Formula; Symmetry; Case; Functional; Remark; Result
Ag2ZnSiTeS3; P1; -; r2SCAN+rVV10; -; "density 4.96 g/cm³; energy above competing phases 78 meV/atom; cohesive energy 3.55 eV/atom"
NbW7Se16; P-6m2; -; r2SCAN+rVV10; -; bulk modulus 53 GPa
Ti5In2Al; No. 139; -; r2SCAN+rVV10; -; "shear modulus 54 GPa; Young's modulus 139 GPa"
Ti4In2CO; No. 164; -; r2SCAN+rVV10; -; volume 15 Å³ per atom
MoRhP; Pnma; -; r2SCAN+rVV10; -; bulk modulus 262 GPa
Ta8W; No. 139; (100) face; PBEsol; -; work function 3.9 eV
Sr2ThO4; No. 55; NSP calculation; r2SCAN+rVV10; -; "density 6.64 g/cm³; cohesive energy 6.61 eV/atom"
Ca3NCl3; I4132; (100) surface; r2SCAN; -; surface energy 0.4 J/m²
BiIn2Te4; No. 87; -; r2SCAN+rVV10; -; "shear modulus 14 GPa; Young's modulus 33 GPa"
Mg2InSbN4; No. 31; Al interstitial defect; r2SCAN; may include the filling of a band, with the framework broken; binding energy of one added Al atom -2.35 eV
RbCuTe2; No. 14; -; r2SCAN+rVV10; -; formation energy -0.5 eV per atom
V5GeSi2; No. 140; (114) face; PBEsol; -; surface energy 2.6 J/m²
Zr(HPO4)2; No. 110; -; HSE06; -; calculated band gap 6.4 eV
AlB2-type MnB2; -; (0001) face; r2SCAN; on (0001), O next to Mn, H to B; energy of H2O's fragments side by side in r2SCAN -1.38 eV
ordered MgTe0.5S0.5; No. 122; -; r2SCAN+rVV10; -; calculated band gap 3.1 eV
Co36O37; No. 156; -; r2SCAN+U; -; "largest atomic moment 2.53 μB; magnetisation 1.42 T"
Th3Al4; Immm; -; r2SCAN+rVV10; -; "density 7.51 g/cm³; energy above competing phases 20 meV/atom; cohesive energy 5.26 eV/atom; states at Fermi level 0.50 per eV per atom"
ordered Sn0.125Ge0.875Te; No. 160; K at the Ge position; the study of a defect (r2SCAN+rVV10, against HSE06's band edges); -; defect's formation energy in mid-gap, under the growth that favours it 0.23 eV
MgZnO2; P3m1; -; a calculation of effective masses (r2SCAN on HSE06's structure, without spin-orbit coupling); or more; "electrons' distance to the next band at their edge 5.00 eV; electrons' least distance to the next band, among the states near their edge 5.00 eV"
211 MAX phase Ta2AlC; -; (0001) face; RPBE; -; adsorption energy of N by RPBE -2.40 eV
MgSO4; No. 63; -; a hybrid's calculation of manganese's light (HSE06 ΔSCF on r2SCAN+U's structure, scaled to measurement); -; energy of Mn²⁺'s emission 1.974 eV
Zr4CN3; No. 166; (01-15) face; r2SCAN+rVV10; -; work function 3.1 eV
ZnScGaO4; No. 160; -; r2SCAN; -; formation energy -2.6 eV per atom
Pd2SnAs; No. 14; (100) face; PET-MAD, on structures that it relaxed and DFT didn't; on (100), next to As; "barrier to splitting gaseous H2 by a learned potential, which relaxed the structures 0.74 eV; transition-state energy for splitting H2 by a learned potential, which relaxed the structures 0.74 eV; energy of H2's fragments side by side by a learned potential, which relaxed the structures 0.11 eV"